crystal  symmetry  system  measured  functional  remark  magnetization M [Bohr magnetons per atom]
RuFeRhGa  F-43m  (110) slab, 8.4 Å film  -  LDA  -  0.88
PtFe  Pmma  -  PtFe (P4/mmm): net moment = 1.7 μB/atom  MS-PBEl  -  1.74
AgMnSe2  P-3m1  (11-20) slab, 7.5 Å film  -  HSE06  -  1.00
Ta2NiS4  P-3m1  sheet, 2 layers  -  v2-sregTM  -  0.16
Hf2Co4Ga3  C2/m  -  -  WC  -  0.16
TbIrSi3  I4mm  -  -  HSE06  doubtful: the run may have ended in a false, metastable or unconverged electronic or spin state  1.16
Zr3Mn3Ge2Si  P-62m  (10-10) slab, 5.7 Å film  -  HSEsol  -  1.07
CaMnAsH  P4/nmm  (100) slab, 3.8 Å film  -  PBEsol  -  0.84
Pt2NiAg  P4/mmm  (110) surface, 7.7 Å film  -  PBEsol  -  0.32
RhNi4  I4/m  (101) slab, 9.0 Å film  -  HSE06  doubtful: the cells may be in different spin or electronic states, so their differences needn't come from the stated change  0.94
Ca2CoMoO6  I4/m  -  -  HSE06  -  0.30
scheelite GdVO4  -  (001) slab, 5.6 Å film  -  r²SCAN  -  1.17